Crystal & Space group & Case & Method & Remark & Result & experiment \\
\hline
monoclinic Ba4 In1 Nb1 O8 & C2/m & +2% biaxial strain parallel to (100) & MACE-MPA-0 (machine-learned potential) & - & strain energy 6.294 meV/atom; average in-plane stress (tensile positive) 2.800 GPa & - \\
cinnabar (mercuric sulfide) & - & -1.5% biaxial strain parallel to (101̄0) & PET-MAD-S 1.6+D3(BJ) (machine-learned potential) & without LO-TO splitting & ω_max(Γ) 339 cm^-1 & unstrained HgS (cinnabar, P3121): highest zone-centre phonon 347.6 cm⁻¹ (powder, Raman spectroscopy) \\
In5Ga3Te8 & C2 & - & PET-OMAD-S (machine-learned potential) & - & K_0 23 GPa & - \\
CsNbF6 & R-3 & -1.5% uniaxial strain along [0001] & GGA-PBEsol & - & average ε_∞ 2.242; orientationally averaged refractive index in the long-wavelength limit 1.497; optical birefringence (extraordinary minus ordinary) 0.027 & - \\
monoclinic C2 Ge8 Si1 Sn1 & Cm & +0.8% biaxial strain parallel to (010) & PET-MAD-S 1.6 (machine-learned potential) & - & strain energy 1.436 meV/atom; average in-plane stress (tensile positive) 1.440 GPa & - \\
monoclinic Al1 As5 Ga4 & Cm & +2% strain applied along the [010] axis & PW91 & - & hole effective mass (harmonic mean over directions) 0.060 m_e & - \\
cubic NbC (niobium(IV) carbide) & F4̄3m & - & GGA-PBE & - & a-axis length 4.829 angstrom; ρ_calc 6.187 g/cc; mean nearest-neighbor separation 2.091 angstrom; shortest C–X distance (X in the first shell) 2.091 angstrom; first-shell C bond distance (max.) 2.091 angstrom & NbC (Fm-3m): density 7.78 g/cm³ (theoretical density) \\
WZ aluminium arsenide & - & - & MACE-MPA-0+D3(BJ) (machine-learned potential) & - & atomic volume 22.9 Å³ per atom & AlAs (F-43m): volume 22.67 Å³/atom (diffraction) \\
cubic MnO₂ (manganese(IV) oxide) & Pa3̄ & magnetic ordering: ferromagnetic & GGA-PBEsol & - & electronic DOS in a window of about ±0.4 eV centered on the Fermi energy 0.333 states/eV per atom; spin polarization near the Fermi level 21.33 %; largest local magnetic moment (spin contribution) 2.783 μ_B & MnO2 (P42/mnm): ordered moment 2.34 μB (for Mn) \\
cubic Mo3 Nb1 & Pm3̄m & - & GGA-PBEsol & doubtful: the cell is unstable against strain in DFT & C11 -25.40 GPa; C12 360.3 GPa; C44 -145.7 GPa & - \\
rhombohedral Bi1 Ga1 In2 O6 & R3 & - & vdW-DF & without LO-TO splitting & ω_max(Γ) 565 cm^-1 & - \\
Tl3Mg & P63/mmc & - & GGA-PBE & doubtful & electronic DOS in a window of about ±0.2 eV centered on the Fermi energy 0.480 states/eV per atom & - \\
Co10Pt5Ni & Pm & - & RPBE & doubtful: it includes the strain energy of another functional's geometry & enthalpy of formation -0.04 eV per atom & - \\
trigonal As₂O₃ (diarsenic trioxide) & P3̄m1 & - & GGA-PBE & - & atomic volume 11.9 Å³ per atom & As2O3 (P21/c): volume 15.74 Å³/atom (diffraction) \\
rhombohedral Ge1 S1 Sn1 Te1 & R3m & - & LAK & - & calculated E_g^dir 0.562 eV & - \\
trigonal Co1 Fe1 Ni1 & P3m1 & strained +2.4% in shear between [0001] and [11̄00] & GGA-PBE & - & calculated electronic band gap 0.00 eV & - \\
CdZnS2 & P3m1 & -2.4% biaxial strain in the (10-10) plane & PBE0@PBE & - & calculated electronic band gap 2.94 eV & - \\
monoclinic Mo1 O6 W1 & P2₁/m & - & PET-MAD-S 1.6 (machine-learned potential) & - & minimum optical phonon frequency ω_min at the Γ point (imaginary modes negative) -190.2 cm^-1 & - \\
GaAlO3 & R32 & +1% biaxial strain in the (0001) plane & GGA-PBEsol & - & minimum optical phonon frequency ω_min at the Γ point (imaginary modes negative) 185.7 cm^-1; average ε_∞ 3.818; orientationally averaged refractive index in the long-wavelength limit 1.954; optical birefringence (extraordinary minus ordinary) -0.037 & - \\
B2NP & R3m & - & GGA-PBE & - & atomic volume 8.9 Å³ per atom & - \\
orthorhombic Ge1 Ni2 Si1 Ti2 & Pmn2₁ & - & SevenNet-0 (machine-learned potential) & - & atomic volume 13.6 Å³ per atom & - \\
monoclinic Hf1 O6 Sr2 Zr1 & C2/m & - & GGA-PBEsol & - & enthalpy of formation -3.44 eV per atom & - \\
monoclinic Ni3 Sb1 Sn3 & Cm & - & revPBE & - & electronic DOS in a window of about ±0.2 eV centered on the Fermi energy 0.456 states/eV per atom & - \\
GaAl2B2N5 & R3m & - & PET-OMat-S (machine-learned potential) & - & atomic volume 9.0 Å³ per atom & - \\
Ba2ZrPbO6 & I4/m & - & GGA-PBEsol & without LO-TO splitting & ω_max(Γ) 720 cm^-1 & - \\
hexagonal Mo1 S2 Se2 W1 & P6̄m2 & -0.75% biaxial strain parallel to (0001) & PBE+D3(BJ) & - & atomic volume 18.3 Å³ per atom & - \\
Cd2MnV2O8 & Cmce & - & PBE+U & - & enthalpy of formation -2.06 eV per atom & - \\
orthorhombic Hf1 Si2 Ti1 & Cmmm & - & GGA-PBE & - & electronic DOS in a window of about ±0.2 eV centered on the Fermi energy 0.519 states/eV per atom & - \\
trigonal La1 O6 S1 Ti1 & P312 & - & MACE-MPA-0 (machine-learned potential) & - & enthalpy of formation -2.38 eV per atom & - \\
orthorhombic LaP₃O₉ (lanthanum polyphosphate) & C222₁ & - & SevenNet-l3i5 (machine-learned potential) & - & atomic volume 14.4 Å³ per atom & volume 13.90 Å³/atom (diffraction) \\
rhombohedral Al1 Fe1 La2 O6 & R3̄ & -3% strain applied along the [0001] axis & SevenNet-0 (machine-learned potential) & - & atomic volume 11.6 Å³ per atom & - \\
trigonal Hf1 Mo2 N3 & P3̄m1 & - & PET-OMAD-S (machine-learned potential) & - & arithmetic mean of the Voigt and Reuss shear moduli 115.2 GPa; VRH-averaged elastic modulus E 308.3 GPa; C11 467.8 GPa; C12 219.6 GPa; C13 270.4 GPa; C33 410.0 GPa & - \\